Simulation summary

Experimentally, NiSi (Pnma) has a highest zone-centre phonon of 398 cm⁻¹ (film, Raman scattering at room temperature). Calculations on NiSi (Pmmn) (+2.4% biaxial strain in the (100) plane) with DFT (PBEsol) (remark: without LO-TO splitting) yield a highest-frequency Γ mode without LO–TO splitting of 378 1/cm. Calculations on Fe3Co2Ni (P-3m1) (under biaxial strain of +0.75% in the (0001) plane) with DFT (PBEsol) yield a magnetic moment of 2.02 Bohr magnetons per atom. As measured, SnO2 (P42/mnm) has a Poisson's ratio of 0.29 (single crystal, Voigt-Reuss-Hill average of ultrasonic elastic constants). Calculations on fluorite-type SnO2 (Fm-3m) with DFT-LDA yield a νH of 0.358. Calculations on VWCN (P3m1) with SevenNet-l3i5 (machine-learned potential) yield a heat of formation of -0.49 eV per atom. With DFT (PBE), we obtain for η2-AlCu (C2/m) a DOS near EF (about ±0.2 eV) of 0.213 states/eV per atom and a relative energy vs. the P-1 polymorph of 0.56 meV/atom. With rev-vdW-DF2, we obtain for Ag5Cu2Al5 (P3m1) a volume per atom of 15.8 Å^3/atom. With PBEsol+D3, we obtain for Al4PSb3 (Amm2) a computed band gap of 0.28 eV. Calculations on HfNb4C2N3 (R3m) (under biaxial strain of -1.6% in the (0001) plane) with r²SCAN+rVV10 yield a computed band gap of 0.00 eV. With DFT (PBE), we obtain for In2GaAs3 (P3m1) (under biaxial strain of +4.5% in the (0001) plane) an energy difference ΔE with respect to the unstrained lattice of 34.58 meV/atom and a mean in-plane stress (negative in compression) of 4.134 GPa. Calculations on Rb3NbO8 (I-42m) (lattice parameters set to K3NbO8 values) with r2SCAN meta-GGA yield a computed band gap of 3.33 eV. Calculations on HgCo3Mn4O12 (Im-3) with PBE+U yield a heat of formation of -1.50 eV per atom. Calculations on HgZn3Se4 (P3m1) with r2SCAN meta-GGA yield an isotropic shear modulus μ (Hill approximation) of 23.93 GPa, an E_VRH of 63.30 GPa, a second-order elastic constant C11 of 89.75 GPa, a second-order elastic constant C12 of 44.35 GPa and a second-order elastic constant C13 of 37.62 GPa. As measured, unstrained MoN (P63mc) has a volume of 10.01 Å³/atom (diffraction). Calculations on MoN (P63/mmc) (under biaxial strain of -3% in the (0001) plane) with PET-OMat-S (machine-learned potential) yield a volume per atom of 9.7 Å^3/atom. With DFT-LDA, we obtain for CsPbCl2Br perovskite (P4/mmm) an average electron effective mass of 0.22 m0. Calculations on PtCo3Si4 (P4mm) with DFT (PBE) yield a crystal density of 8.192 g/cm3, a nearest-neighbor distance averaged over all atoms of 2.334 Å, a unit-cell edge length a of 3.148 Å, a c-axis lattice parameter of 9.903 Å and a mean Co-site bond distance (CN = 10) of 2.549 Å. As measured, unstrained AgGaS2 (I-42d) has a band gap of 2.7 eV. With DFT (PBEsol), we obtain for AgGaS2 (Pmn21) (lattice parameters set to InGaS2 values) (remark: doubtful: the gap is so narrow that the bands may be crossed or inverted) a computed band gap of 0.11 eV. Calculations on Sc2YAl3O9 (Cmmm) with DFT (PBE) yield a volume per atom of 9.9 Å^3/atom. Calculations on Cd3Se2Te (Cmc21) (under uniaxial strain of -3.6% in the [100] direction, other dimensions fixed) with DFT (PBEsol) yield an energy difference ΔE with respect to the unstrained lattice of 8.606 meV/atom and a uniaxial stress (tension positive) of -2.594 GPa. With r2SCAN meta-GGA, we obtain for ScB2N3 (P3m1) (lattice parameters set to AlB2N3 values) a computed band gap of 1.82 eV. With DFT (PBEsol), we obtain for L12 TiRh3 a heat of formation of -0.64 eV per atom. With AM05, we obtain for rock-salt ZrS (Fm-3m) a DOS near EF (about ±0.2 eV) of 0.624 states/eV per atom and a mean Fermi velocity ⟨vF⟩ of 8.226 10⁵ m/s. With HSE06@PBE, we obtain for SnSi3C4 (P-43m) (-0.8% uniaxial strain along [111]) a computed lowest direct bandgap of 2.513 eV. Calculations on CdHgZn2S4 (Cm) (-1% biaxial strain in the (100) plane) with AM05 yield a directionally averaged hole effective mass (harmonic mean) of 0.307 m0, an energy difference ΔE with respect to the unstrained lattice of 1.448 meV/atom and a mean in-plane stress (negative in compression) of -1.050 GPa. Calculations on YScInN3 (C2/m) (under an applied pressure of 8 GPa) with r2SCAN meta-GGA yield a maximum first-shell Sc–neighbour separation r_max of 2.339 Å and a volumetric strain of -3.932 %.